Calculated properties

When HfZrGeSiO8 in I-4 (+0.75% uniaxial strain along [100]) is calculated with PET-MAD-S 1.6+D3(BJ) (machine-learned potential), the strain energy E_s is 0.554 meV/atom and the uniaxial stress (+ tensile, − compressive) is 2.371 GPa.

When InAl2GaO6 in #146 is calculated with hybrid DFT (HSE06), the calculated E_g^dir is 5.160 eV.

When ScGaN2 in P4/mmm (-1.6% uniaxial strain along [100]) is calculated with DFT (r2SCAN), the mean atomic volume is 10.5 Å³/atom.

When NdGeSi in #74 (-1.5% (001) biaxial strain) is calculated with DFT (PBE), the cell length a is 4.074 angstrom, the b lattice parameter is 4.220 angstrom, the cell length c is 15.09 angstrom, the mass density is 6.273 g/cm^3, the mean nearest-neighbour (NN) spacing is 2.669 angstrom and the shortest Si–X distance (X in the first shell) is 2.357 angstrom.

When CdGa2S4 in Fd-3m (+2.4% uniaxial strain along [001]) is calculated with DFT (r2SCAN), the strain energy E_s is 1.054 meV/atom and the uniaxial stress (+ tensile, − compressive) is 0.741 GPa.

We ran PBE+D3(BJ) on Sr3AlAs3 in #64 and found that its calculated E_g^dir is 0.960 eV.

When NiW2 in Fm-3m is calculated with DFT (r2SCAN), the formation energy is 0.87 eV/atom.

When L12 VIr3 is calculated with MS2, the mean density of states in a window of roughly ±0.2 eV centred on E_F is 0.476 states/eV per atom and the average Fermi velocity is 5.206 10⁵ m/s.

When Ge3Si5 in #25 is calculated with DFT (PBEsol), the minimum optical phonon frequency ω_min at the Γ point (imaginary modes negative) is 92.13 cm^-1.

We ran DFT (PBEsol) on In2AlSb3 in #119 (+1% biaxial strain parallel to (001), zero out-of-plane strain) and found that its strain energy E_s is 2.047 meV/atom and its average in-plane stress (tensile positive) is 0.987 GPa.

When Sn5GeSi2 in #8 is calculated with DFT (r2SCAN), the mass density is 5.084 g/cm^3, the mean nearest-neighbour (NN) spacing is 2.638 angstrom, the cell length a is 14.50 angstrom, the b lattice parameter is 4.366 angstrom, the cell length c is 7.570 angstrom and the β (conventional cell) is 99.99 deg.

We ran DFT (PBE) on CdHgS2 in #156 (+2% [0001] uniaxial strain) and found that its mean atomic volume is 26.7 Å³/atom.

Measurements on AgInO2 (R-3m) find a highest zone-centre phonon of 614 cm⁻¹ (3-layer polytype, powder, Raman). When 3R-AgInO2 is calculated with SevenNet-0 (machine-learned potential) (remark: without LO-TO splitting), the highest-frequency Γ mode without LO–TO splitting is 545 cm^-1.

We ran PW91 on HfTi3Si4 in #25 and found that its mean density of states in a window of roughly ±0.2 eV centred on E_F is 0.515 states/eV per atom.

We ran B3LYP on Pb3CdTe4 in #74 (-0.8% (100) biaxial strain) and found that its calculated E_gap is 0.87 eV.

When LaRe3Si2 in #191 (+3% (0001) biaxial strain) is calculated with DFT (PBEsol), the average in-plane stress (tensile positive) is 8.790 GPa.

When CuGaO2 in #156 is calculated with DFT (PBE), the minimum optical phonon frequency ω_min at the Γ point (imaginary modes negative) is 58.25 cm^-1.

We ran DFT (PBE) on GaAlSb2 in #8 (shear strain of +6.75% between the [100] and [010] directions) and found that its hole effective mass (harmonic mean over directions) is 0.066 m0, its strain energy E_s is 10.13 meV/atom and its σ_shear is 1.597 GPa.

When wurtzite CdSe in P63mc is calculated with PET-MAD-S 1.6 (machine-learned potential) (remark: without LO-TO splitting), the highest-frequency Γ mode without LO–TO splitting is 183 cm^-1.

When SnSi7C8 in #6 is calculated with HSE06@PBE, the calculated E_gap is 2.47 eV.

We ran DFT (PBEsol) on a free-standing 2D crystal of In2Te3 (lattice fixed to that of Sb2Te3) and found that its mean nearest-neighbour (NN) spacing is 2.914 angstrom, its vertical distance between the top and bottom atoms is 6.917 angstrom and its avg. NN distance at the In site (6 neighbors) is 2.996 angstrom.

In the lab, CaF2 (Fm-3m) shows a highest zone-centre phonon of 320 cm⁻¹ (fluorite, Raman spectroscopy). We ran DFT (r2SCAN) on CaF2 in Fm-3m (remark: without LO-TO splitting) and found that its highest-frequency Γ mode without LO–TO splitting is 330 cm^-1.

We ran DFT (PBEsol) on YNi5 in #191 (+1% (0001) biaxial strain) and found that its (0001) out-of-plane strain is -0.649 %.

When TlMnVF7 in #63 is calculated with PBE+U, the largest on-site spin moment is 4.660 μ_B.

When B3AlP3Sb in Amm2 is calculated with PET-MAD-S 1.6 (machine-learned potential), the formation energy is 0.07 eV/atom.

When Pb2RuSnO6 in #87 is calculated with DFT (PBE), the total magnetic moment per atom is 0.20 μB/atom.

When SrTiO3 (perovskite, Pm-3m) is measured, the smallest direct gap is 3.75 eV (ellipsometry). We ran GW (G0W0 from PBE) on SrTiO3 in #99 and found that its calculated E_g^dir is 3.737 eV.

We ran DFT (PBE) on NiCo2Te4 in #227 and found that its mean atomic volume is 22.0 Å³/atom.

We ran vdW-DF-cx on PbSc2B2O7 in #155 (remark: doubtful) and found that its CBM effective mass is 1.92 m0.

We ran PBE+D3(BJ) on In2BAs3 in #156 and found that its mean atomic volume is 23.6 Å³/atom.

We ran DFT (PBEsol) on AlInN2 in #123 (remark: without LO-TO splitting) and found that its highest-frequency Γ mode without LO–TO splitting is 633 cm^-1.

We ran DFT (PBE) on HfTi3O8 in #44 and found that its mass density is 5.568 g/cm^3, its mean nearest-neighbour (NN) spacing is 1.972 angstrom, its cell length a is 6.649 angstrom, its b lattice parameter is 6.657 angstrom and its cell length c is 12.13 angstrom.